Simulation summary

crystal & space group & case & functional & remark & result & experimental value \\
\hline
B$_{6}$NAs$_{5}$ & Pmm2 & - & GFN1-xTB (tight binding) & - & directional harmonic mean hole mass ⟨1/m$_{h}$*⟩⁻¹ 0.231 m₀ & - \\
H$_{4}$SnNCl$_{3}$ & R3 & on the lattice of H4SnNBr3 & PBEsol & - & directional harmonic mean hole mass ⟨1/m$_{h}$*⟩⁻¹ 0.488 m₀ & - \\
β-SnSe & Cmcm & -1% uniaxial strain along [001] & r²SCAN+rVV10 & - & calculated band gap 0.26 eV & unstrained SnSe (phase not stated): band gap 0.9 eV (indirect, bulk) \\
rutile tin dioxide & P4$_{2}$/mnm & - & DD-r²SCANH & - & calculated E$_{g}$ (direct) 3.857 eV & band gap 3.8 eV (rutile, powder, UV-vis-NIR diffuse reflectance) \\
VMgO$_{3}$ & Cmcm & +2.4% biaxial strain in the (100) plane & HSE06 & - & calculated band gap 3.97 eV & - \\
Al$_{2}$Cd$_{2}$O$_{5}$ & R3m & - & MACE-MPA-0 (machine-learned potential) & - & lowest Γ-point phonon frequency excluding acoustic modes (imaginary reported as negative) 51.66 cm^-1 & - \\
Ag3In5 & Pmmm & - & PET-MAD-S 1.6 (machine-learned potential) & without LO-TO splitting & highest phonon wavenumber at q = 0 (without LO–TO splitting) 139 cm^-1 & - \\
GaTlF$_{6}$ & R$\bar{3}$ & - & evGW@r²SCAN & - & calculated E$_{g}$ (direct) 7.438 eV & - \\
Pb2Zn3S4Se & R3m & - & r2SCAN & - & volume 25.2 A^3/atom & - \\
La4IrO7 & C2/m & - & PBEsol & - & average DOS within approximately ±0.4 eV of the Fermi level 0.230 states/eV per atom & - \\
Sc3S2 & R-3m & - & PET-OMAD-S (machine-learned potential) & - & bulk elastic modulus 83 GPa & - \\
Pb2Sn2SeS3 & Cmmm & - & PBEsol & - & lowest Γ-point phonon frequency excluding acoustic modes (imaginary reported as negative) -94.02 cm^-1 & - \\
CBr$_{2}$Se$_{4}$ & Pna2$_{1}$ & - & PET-OMAD-S (machine-learned potential) & doubtful: it includes the strain energy of another functional's geometry & E$_{form}$ 0.11 eV atom⁻¹ & - \\
RuFeP4 & P2/m & -1% biaxial strain in the (001) plane & HSE06 & - & directional harmonic mean hole mass ⟨1/m$_{h}$*⟩⁻¹ 0.292 m₀; total energy per atom referenced to zero strain 4.563 meV/atom; average in-plane normal stress (+ tensile, − compressive) -5.358 GPa & - \\
Ge$_{5}$Si$_{4}$C & Imm2 & at 5 GPa & GFN1-xTB (tight binding) & - & average DOS within approximately ±0.2 eV of the Fermi level 0.084 states/eV per atom & - \\
Sc$_{3}$Ga$_{2}$InN$_{6}$ & Amm2 & +2% biaxial strain in the (001) plane, other dimensions held & PET-MAD-S 1.6 (machine-learned potential) & - & total energy per atom referenced to zero strain 10.92 meV/atom; average in-plane normal stress (+ tensile, − compressive) 6.522 GPa & - \\